First-principles data

Q: What does r²SCAN+rVV10 give for TaPt<sub>2</sub>SSe<sub>5</sub> in P3m1?
A: The density of states within about 0.2 eV of the Fermi level is 0.241 states/eV per atom, the shear modulus (Hill average) is 26.48 GPa, the Young's modulus (Hill average) is 65.95 GPa, the elastic constant C11 is 154.0 GPa, the elastic constant C12 is 47.02 GPa and the elastic constant C13 is 21.89 GPa.

Q: What does r2SCAN meta-GGA give for inverse Heusler Ti<sub>2</sub>FeGa (+2.4% axial strain along [111] at fixed cross-section)?
A: The mean distance to the nearest neighbour is 2.614 Å, the shortest distance from Fe to its first shell of neighbours is 2.602 Å and the longest distance from Fe to its first shell of neighbours is 2.736 Å.

Task: estimate the PET-OMat-S (machine-learned potential) result for Pt<sub>4</sub>PdNi<sub>5</sub> in P4/mmm.
Answer: formation energy -0.1 eV per atom

Task: estimate the HSE06 hybrid DFT result for RbPbCl3 in R-3 (+1.6% biaxial strain in the (11-20) plane, other dimensions held).
Answer: computed band gap 4.7 eV

Task: estimate the HSE06+D3 result for In7GaTe3Se5 in P3m1 (+1.5% biaxial strain in the (0001) plane).
Answer: lattice constant a 4.166 Å, lattice constant c 34.60 Å, density 5.273 g/cm³, mean distance to the nearest neighbour 2.706 Å, shortest distance from Ga to its first shell of neighbours 2.595 Å and longest distance from Ga to its first shell of neighbours 2.636 Å

Q: What does r2SCAN meta-GGA give for Rb<sub>2</sub>HfClBr<sub>5</sub> in I4mm (remark: doubtful)?
A: The hole mass (harmonic mean over directions) is 1.157 m_e.

Task: estimate the DFT (PBEsol) result for CuNi<sub>2</sub>AuIn<sub>2</sub> in Cmmm (cell parameters taken from PdNi<sub>2</sub>AuIn<sub>2</sub>).
Answer: density of states within about 0.2 eV of the Fermi level 0.597 states/eV per atom

Q: What does HSEsol give for Ge<sub>5</sub>Si<sub>10</sub>C in P3m1?
A: The density of states within about 0.4 eV of the Fermi level is 0.030 states/eV per atom.

Q: What does r2SCAN meta-GGA give for CoB in I4<sub>1</sub>/amd (biaxially strained by +0.5% in the (001) plane)?
A: The volume is 8 Å³ per atom.
Measurements on unstrained CoB (Pnma) find a volume of 7.86 Å³/atom (diffraction).

Q: What does r2SCAN meta-GGA give for W<sub>2</sub>MoS<sub>5</sub>Te in P3m1?
A: The computed smallest direct gap is 1.022 eV.

Task: estimate the DFT-LDA result for C<sub>26</sub>H<sub>10</sub>F<sub>2</sub>N<sub>4</sub>S<sub>2</sub> in P-1 (under 1 GPa).
Answer: electron effective mass 1.21 electron masses

Q: What does SCAN give for Ru<sub>3</sub>NiAl<sub>4</sub> in Cmmm?
A: The density of states within about 0.2 eV of the Fermi level is 0.482 states/eV per atom.